Simulation summary

crystal	space group	functional	bulk modulus [GPa]	measured
La3Al2Ge4	C2/m	DFT (r2SCAN)	68	-
YIrBN	No. 129	DFT (r2SCAN)	221	-
ordered Zr₀.₅Ti₁.₅InN	No. 156	DFT (r2SCAN)	148	-
titanium(III) fluoride (TiF₃)	No. 65	r2SCAN+U	106	-
zinc telluride (ZnTe)	-	r2SCAN+rVV10	52	bulk modulus = 51 GPa (zincblende)
In₂AlCrS₆	No. 15	DFT (r2SCAN)	74	-
Sc₂ZnAl₅	No. 55	DFT (r2SCAN)	93	-
Rb5Fe3O6	I-42d	r2SCAN+U	43	-
RbSc5Te8	C2/m	r2SCAN+rVV10	35	-
Cs₂AlP₃O₁₀	No. 14	DFT (r2SCAN)	31	-
FeCo₂Ga₄	No. 139	DFT (r2SCAN)	133	-
ScPd5Au2	Pbam	DFT (r2SCAN)	166	-
AgCd₂GaSe₄	No. 121	r2SCAN+rVV10	57	-
Sr(NH2)2	P21/c	DFT (r2SCAN)	26	-
Hf₄GaC₃	No. 194	DFT (r2SCAN)	184	-
MgS	P42/mnm	DFT (r2SCAN)	54	MgS (Fm-3m): bulk modulus = 78.9 GPa (powder, high-pressure equation of state)
YFe4Al8	I4/mmm	DFT (r2SCAN)	118	-
YbPtGa	No. 62	DFT (r2SCAN)	107	-
Cs2Gd6N2Te7	C2/m	r2SCAN+rVV10	35	-
YSc₃Fe	No. 221	DFT (r2SCAN)	54	-
La₃AuTe₂	No. 12	r2SCAN+rVV10	58	-
Mg₂InWO₆	No. 1	r2SCAN+U	168	-
C8H8Cu2N8	P21/c	r2SCAN+rVV10	33	-
C10H8O6Pb	C2/c	r2SCAN+rVV10	25	-